First-principles data

| Formula | Space group | System | experiment | Method | Remark | Result |
|---|---|---|---|---|---|---|
| zinc-blende CdS | F-43m | +1.2% uniaxial strain along [111] | unstrained CdS (P63mc): thermal conductivity 15.91 W/(m K) (298 K); unstrained CdS (greenockite, P63mc): thermal conductivity 14 W/(m K) (in the basal plane), thermal conductivity 16 W/(m K) (along c) | PET-OMat-S+D3(BJ) (machine-learned potential) | - | directionally averaged lattice thermal conductivity κ_L at room temperature 15.63 W/m·K; κ_L perpendicular to c at room temperature 15.09 W/m·K; lattice thermal conductivity parallel to c (300 K) 16.72 W/m·K; isotropic average of the lattice thermal conductivity tensor at room temperature in the absence of isotopic disorder 16.53 W/m·K |
| zinc telluride ZnTe | - | - | thermal conductivity 0.18 W/(cm K) (300 K, lattice part) | DFT-PBEsol | - | directionally averaged lattice thermal conductivity κ_L at room temperature 22.33 W/m·K; isotropic average of the lattice thermal conductivity tensor at room temperature in the absence of isotopic disorder 23.61 W/m·K |
| low quartz (SiO2) | - | +2% (0001) biaxial strain | SiO2 (P3221): thermal conductivity 6.2 W/(m K) (in the basal plane, at room temperature, by beam-offset frequency-domain thermoreflectance, on a single crystal); unstrained SiO2 (low-quartz, P3121): thermal conductivity 7.6 W/(m K) (298 K, average over crystal directions); unstrained SiO2 (quartz, P3121): thermal conductivity 10 W/(m K) (single crystal, along c, 300 K) | DFT-PBEsol | doubtful | directionally averaged lattice thermal conductivity κ_L at room temperature 3.509 W/m·K; κ_L perpendicular to c at room temperature 3.045 W/m·K; lattice thermal conductivity parallel to c (300 K) 4.438 W/m·K; isotropic average of the lattice thermal conductivity tensor at room temperature in the absence of isotopic disorder 3.516 W/m·K |
| gallium phosphide GaP | - | under an applied pressure of 1.5 GPa | GaP (F-43m): thermal conductivity 110 W/(m K) (298 K, undoped) | PET-MAD-S 1.6 (machine-learned potential) | - | directionally averaged lattice thermal conductivity κ_L at room temperature 109.7 W/m·K; isotropic average of the lattice thermal conductivity tensor at room temperature in the absence of isotopic disorder 121.8 W/m·K |
| LuBi2O4Cl | P4/mmm | - | - | PET-MAD-S 1.6 (machine-learned potential) | - | directionally averaged lattice thermal conductivity κ_L at room temperature 5.152 W/m·K; κ_L perpendicular to c at room temperature 7.281 W/m·K; lattice thermal conductivity parallel to c (300 K) 0.893 W/m·K; isotropic average of the lattice thermal conductivity tensor at room temperature in the absence of isotopic disorder 5.177 W/m·K |
| layered LiCoO2 | R-3m | - | thermal conductivity 4 W/(m K) (polycrystal, 280 K, steady-state) | PET-MAD-S 1.6 (machine-learned potential) | - | directionally averaged lattice thermal conductivity κ_L at room temperature 24.26 W/m·K; κ_L perpendicular to c at room temperature 32.87 W/m·K; lattice thermal conductivity parallel to c (300 K) 7.041 W/m·K; isotropic average of the lattice thermal conductivity tensor at room temperature in the absence of isotopic disorder 24.71 W/m·K |
| delafossite CuInO2 | R-3m | under an applied pressure of 6 GPa | - | PET-OMAD-S (machine-learned potential) | - | directionally averaged lattice thermal conductivity κ_L at room temperature 10.78 W/m·K; κ_L perpendicular to c at room temperature 10.30 W/m·K; lattice thermal conductivity parallel to c (300 K) 11.72 W/m·K; isotropic average of the lattice thermal conductivity tensor at room temperature in the absence of isotopic disorder 10.85 W/m·K |
| Be2SeS | P-4m2 | 3/3 SL | - | PET-OMAD-S (machine-learned potential) | - | directionally averaged lattice thermal conductivity κ_L at room temperature 62.00 W/m·K; κ_L perpendicular to c at room temperature 74.88 W/m·K; lattice thermal conductivity parallel to c (300 K) 36.23 W/m·K; isotropic average of the lattice thermal conductivity tensor at room temperature in the absence of isotopic disorder 88.02 W/m·K |
| GeSi2 | I-4m2 | - | - | PET-MAD-S 1.6 (machine-learned potential) | - | directionally averaged lattice thermal conductivity κ_L at room temperature 77.13 W/m·K; κ_L perpendicular to c at room temperature 84.95 W/m·K; lattice thermal conductivity parallel to c (300 K) 61.49 W/m·K; isotropic average of the lattice thermal conductivity tensor at room temperature in the absence of isotopic disorder 87.66 W/m·K |
| InGaO3 II | - | under an applied pressure of 3 GPa | - | PET-MAD-S 1.6+D3(BJ) (machine-learned potential) | - | directionally averaged lattice thermal conductivity κ_L at room temperature 26.96 W/m·K; κ_L perpendicular to c at room temperature 28.20 W/m·K; lattice thermal conductivity parallel to c (300 K) 24.48 W/m·K; isotropic average of the lattice thermal conductivity tensor at room temperature in the absence of isotopic disorder 27.10 W/m·K |
| rock-salt CaSe | Fm-3m | - | - | PET-OMat-S (machine-learned potential) | - | directionally averaged lattice thermal conductivity κ_L at room temperature 13.05 W/m·K; isotropic average of the lattice thermal conductivity tensor at room temperature in the absence of isotopic disorder 14.14 W/m·K |
| perovskite KMgF3 | Pm-3m | +2.4% (001) biaxial strain | unstrained KMgF3 (Pm-3m): thermal conductivity 10 W/(m K) (295 K) | PET-OMAD-S (machine-learned potential) | - | directionally averaged lattice thermal conductivity κ_L at room temperature 4.669 W/m·K; κ_L perpendicular to c at room temperature 4.324 W/m·K; lattice thermal conductivity parallel to c (300 K) 5.359 W/m·K; isotropic average of the lattice thermal conductivity tensor at room temperature in the absence of isotopic disorder 4.718 W/m·K |